PET-OMAD-S (machine-learned potential) gives InGa$_2$Sb$_3$ (space group P6$_3$mc) a Hill-averaged shear modulus G$_H$ of 22.71 GPa, an E$_{VRH}$ of 58.34 GPa, an elastic stiffness c11 of 75.64 GPa, an elastic stiffness c12 of 32.36 GPa, an elastic stiffness c13 of 24.06 GPa and an elastic stiffness c33 of 93.98 GPa.
PBEsol predicts that TiMg (space group P4/nmm) (remark: without LO-TO splitting) has a top zone-centre optical mode of 281 cm^-1.
LDA gives LiS$_8$ (space group P-1) an average volume per atom of 19.2 Å^3/atom.
MS-PBEl gives Cs$_3$Au$_2$I (space group P4/mmm) a calculated band gap of 2.12 eV.
PET-OMAD-S (machine-learned potential) predicts that InAlPAs (space group Pmm2) (+3% biaxial strain in the (001) plane) has an average volume per atom of 24.6 Å^3/atom.
PBEsol predicts that Al$_2$TeSe$_4$ (space group I4/m) (uniaxially strained by -3% along [110]) has a ΔE vs. the undeformed cell of 2.989 meV/atom and a uniaxial stress (tension positive) of -1.330 GPa.
TM gives Bi2Te3-type In2Te3 (space group R-3m) (+1.5% uniaxial strain along [11-20]) a density of states within about 0.2 eV of the Fermi energy of 0.260 states/eV per atom.
r2SCAN+D3(BJ)+SOC predicts that HfTaTi$_2$N$_4$ (space group Pmm2) has a density of states within about 0.2 eV of the Fermi energy of 0.407 states/eV per atom.
r²SCAN gives CrIr$_3$ (space group Pm-3m) (ε$_{biax}$ = +1.5% in the (110) plane) a density of states within about 0.2 eV of the Fermi energy of 0.687 states/eV per atom, a ⟨v$_F$⟩ of 5.795 10⁵ m/s, a spin polarisation near the Fermi level of 40.42 %, a maximum spin magnetic moment on a single atom of 2.495 μ_B, a ΔE vs. the undeformed cell of 13.35 meV/atom and an average in-plane normal stress (+ tensile, − compressive) of 9.992 GPa.
HISS gives Cd3PbS3Te (space group P3m1) a calculated direct gap E$_g$,dir of 1.541 eV and a direction-averaged hole mass m$_h$ (harmonic mean) of 0.378 m_0.
rSCAN gives zinc-blende BeSe (space group F-43m) a calculated band gap of 3.09 eV. Experimentally, it has a band gap of 4.0 eV.
r²SCAN gives Mg2EuAs2 (space group P-3m1, no. 164) (-1.5% (0001) biaxial strain) an average volume per atom of 23.7 Å^3/atom.
AM05 predicts that LiTcF$_6$ (space group Fm-3m) (remark: without LO-TO splitting) has a top zone-centre optical mode of 678 cm^-1.
mBEEF predicts that PbMgSnSe3 (space group Imm2) has an E$_f$ of -0.68 eV atom⁻¹.
MS-B86bl predicts that Ti$_2$GaN (space group R3m) has an average volume per atom of 13.0 Å^3/atom.
PBEsol gives Mo$_2$CSi (space group Imm2) (remark: without LO-TO splitting) a top zone-centre optical mode of 545 cm^-1.
HSE06 predicts that MgS (space group R3m) has a calculated band gap of 4.53 eV.
PBEsol predicts that Ti$_2$Cr (space group Cmcm) (P = 4 GPa) has a calculated band gap of 0.00 eV.
HSE06 predicts that TiRuAl4 (space group Amm2) has a density of states within about 0.2 eV of the Fermi energy of 0.367 states/eV per atom.
PBEsol gives Sr$_4$GeS$_5$ (space group I4) (P = 1 GPa) (remark: without LO-TO splitting) a top zone-centre optical mode of 246 cm^-1.
PBEsol gives ZrPdSn (space group P63mc) a lowest zone-centre optic mode frequency (negative when imaginary) of 87.80 cm^-1.
PBEsol predicts that Cs2MgH4 (space group I4/mmm) (+0.8% uniaxial strain along [100]) has an average volume per atom of 18.7 Å^3/atom. In the lab, unstrained Cs2MgH4 (Pnma) shows a volume of 23.59 Å³/atom (diffraction).
LDA gives Sr2MoO5 (space group C2) (at 6 GPa) an average volume per atom of 14.8 Å^3/atom.
r²SCAN predicts that Sr$_3$Ca$_3$CoCu$_2$Al$_3$ (space group Cm) has a mean separation ⟨d⟩ between copper and its 3 closest neighbors of 2.505 Å and a mean separation ⟨d⟩ between cobalt and its 3 closest neighbors of 2.379 Å.
PBEsol gives HgCdS$_2$ (space group Cm) (remark: without LO-TO splitting) a top zone-centre optical mode of 292 cm^-1.
PBEsol predicts that LaCoNiGa5 (space group Imm2) has an average volume per atom of 16.5 Å^3/atom.
MACE-MPA-0 (machine-learned potential) gives MgInGaHfO6 (space group R3) a compression modulus of 160 GPa.
PBEsol predicts that CdHgSe$_2$ (space group R3m) (remark: doubtful) has an average κ$_L$ at 300 K of 1.958 W/(m K), a lattice contribution to the c-axis thermal conductivity at 300 K of 1.789 W/(m K) and an average lattice thermal conductivity of the isotopically pure crystal at 300 K of 1.973 W/(m K).
r2SCAN+rVV10 predicts that Ba$_6$MgZnS$_8$ (space group R32) has a direction-averaged hole mass m$_h$ (harmonic mean) of 0.733 m_0.
r²SCAN gives La2Pd2O5 (space group P42/m) a calculated band gap of 1.47 eV.
GW (G0W0@HSE06) gives Te2Se (space group R3m) (-1.2% biaxial strain in the (0001) plane) a calculated band gap of 0.82 eV.
MACE-MPA-0 (machine-learned potential) gives Lu$_3$Ni$_2$Au (space group P4/mmm) an E$_f$ of -0.61 eV atom⁻¹.